DFT results

In4CdZnSe8 (space group C2, monoclinic) / PW91 / atomic volume: 28.9 Å³ per atom
Zn3Hg3TeSe5 (space group P31m, trigonal) / Stillinger-Weber (force field) / atomic volume: 26.3 Å³ per atom
zinc-blende gallium arsenide (space group F-43m, cubic) / SevenNet-0 (machine-learned potential) / atomic volume: 23.8 Å³ per atom; vs experimental value: volume = 22.59 Å³/atom (diffraction)
L10 AuAg (space group P4/mmm, tetragonal) / MACE-MPA-0 (machine-learned potential) / atomic volume: 18.0 Å³ per atom
CdZnSe2 (space group R3m, rhombohedral) / DFT-PBEsol / atomic volume: 25.2 Å³ per atom
Pd2Zn3Ca (space group Cmmm, orthorhombic) / DFT-PBE / atomic volume: 17.9 Å³ per atom
TiBiAlRuO6 (space group R3) / MACE-MPA-0 (machine-learned potential) / atomic volume: 11.5 Å³ per atom
La2YNbO7 (space group Ama2) / DFT (LDA) / atomic volume: 13.6 Å³ per atom
niobium diselenide (space group P63/mmc, hexagonal) / PBE+D3(BJ) / atomic volume: 20.4 Å³ per atom; vs experimental value: NbSe2 (P-6m2): volume = 21.56 Å³/atom (diffraction)
B1 sodium chloride / vdW-DF-cx / atomic volume: 22.9 Å³ per atom; vs experimental value: volume = 22.42 Å³/atom (295 K, diffraction)
Ir3CoMn4Si4 (space group Pm, monoclinic) / DFT (LDA) / atomic volume: 12.6 Å³ per atom
niobium pentoxide (space group Pbam, orthorhombic) / DFT-PBE / atomic volume: 17.8 Å³ per atom; vs experimental value: Nb2O5 (C2/c): volume = 11.91 Å³/atom (diffraction)